First-principles data

Crystal	Symmetry	Theory	Remark	Maximum zone-center phonon frequency (no LO-TO splitting) [cm^-1]	measured
NbHf$_{5}$C$_{6}$	C2/m	MACE-MPA-0 (machine-learned potential)	without LO-TO splitting	698	-
ordered ZrS$_{1.5}$Se$_{0.5}$	P3m1	SevenNet-l3i5+D3(BJ) (machine-learned potential)	without LO-TO splitting	363	-
tetragonal SrC$_{2}$	-	PET-OMAD-S (machine-learned potential)	without LO-TO splitting	1856	highest zone-centre phonon = 1850 cm⁻¹ (powder)
ordered Rb$_{0.6}$Na$_{0.4}$Br	I4/mmm	PET-MAD-S 1.6 (machine-learned potential)	without LO-TO splitting	157	-